Simulation summary

Li4PbSb2 (R-3m) was studied in r2SCAN+rVV10, where its mean electron effective mass equals 0.22 m_e.
Experiment gives KTaO3 (Pm-3m) a volume of 12.69 Å³/atom (298 K, diffraction). Within PBEsol, KTaO3 (Pm-3m) (started as Pm-3m) is found to have a volume of 12.7 Å³/atom.
zinc-blende tin carbide (F-43m) was studied in LDA, where its volume equals 15.5 Å³/atom.
MgTl2SiS4 (I-42m) was studied in GLLB-SC, where its theoretical band gap equals 2.06 eV.
Within PBEsol, Sr2CaPd3Si6 (C2/m) (in the Sr2CaNi3Si6 lattice) is found to have a density of states within about 0.4 eV of the Fermi level of 0.284 states/eV per atom.
LiBaZnF6 (P312) was studied in revTPSS (remark: doubtful: a missing or small moment may come from starting with too little spin, or none), where its density of states within about 0.2 eV of the Fermi level equals 0.990 states/eV per atom.
Within LDA, Ba2SeH2 (P-3m1) (remark: without LO-TO splitting) is found to have a highest zone-center phonon frequency of 756 cm-1.
Within SCAN+rVV10, Ba2ScAlO5 (Imma) (remark: doubtful: it includes the strain energy of another functional's geometry) is found to have a formation energy of -3.50 eV/atom.
Cd2Hg2Se3Te (P3m1) was studied in HSE06, where its theoretical band gap equals 0.29 eV.
Within PBEsol, BaLi2AlS4 (I222) (in the BaAg2AlS4 lattice) (remark: doubtful) is found to have a phonon-limited resistivity at 300 K of 322.2 μΩ cm.
Within LDA, Ta2Mn (P2_1/m) is found to have a volume of 14.8 Å³/atom.
Within r2SCAN, Pd2NiIn4 (R-3m) (remark: doubtful: two programs disagree under PBEsol) is found to have a volume of 20.2 Å³/atom.
Within HSE06, Sc3S4 (I4/mmm) (remark: without LO-TO splitting) is found to have a highest zone-center phonon frequency of 327 cm-1.
Within SevenNet-l3i5+D3(BJ) (machine-learned potential), CsAgO2 (Pmmm) is found to have a volume of 19.9 Å³/atom.
Within r2SCAN, Zr3N2 (R-3m) (remark: without LO-TO splitting) is found to have a highest zone-center phonon frequency of 481 cm-1.
CuInSn (P4/nmm) was studied in PBEsol, where its elastic Debye temperature equals 221.3 K.
As4SiS8 (F-43m) (at a pressure of 2 GPa) was studied in PBEsol (remark: without LO-TO splitting), where its highest zone-center phonon frequency equals 481 cm-1.
In the lab, unstrained MgB2 (P6/mmm) shows a band gap of 0 eV (a metal, no gap). Within HSE06, AlB2-type MgB2 (P6/mmm) (-3% uniaxial strain along [11-20]) is found to have a theoretical band gap of 0.00 eV.
Within MS-PBEl, infinite-layer CaCuO2 ((110)-plane biaxial strain: -1.6%) is found to have a volume of 11.8 Å³/atom.
SnGeSi4 (P3m1) (at a pressure of 8 GPa) was studied in PBEsol, where its volume equals 20.7 Å³/atom.
Within SevenNet-l3i5 (machine-learned potential), CrRh2Sn (I4/mmm) (+2% uniaxial strain along [110], other dimensions held) is found to have a highest zone-centre vibration of the computed cell of 216.2 cm⁻¹, an energy relative to the unstrained cell of 4.063 meV/atom and a uniaxial stress, positive in tension of 4.084 GPa.
Within PBEsol, RbZn4P2As (P4/mmm) is found to have a formation energy of -0.27 eV/atom.
Nb5Ag (Cmmm) (-1.5% uniaxial strain along [100]) was studied in PBEsol, where its lowest optical phonon at the zone centre (negative if imaginary) equals 101.1 cm⁻¹.
Within HSE06, Ni2GaAl (Fm-3m) is found to have a theoretical band gap of 0.00 eV.